Simulation summary

Compound	Theory	Unit cell dimension a [Å]	b [Å]	c [Å]	Crystal density [g/cm3]	Mean distance to the closest neighbouring atom [Å]	Minimum first-shell distance around Pb [Å]	experimental value
β-lead(II) oxide	PBE+D3(BJ)	5.863	5.529	4.793	9.542	2.262	2.262	a = 5.876 Å (diffraction, on the paper's own axes), density 9.642 g/cm³ (orthorhombic)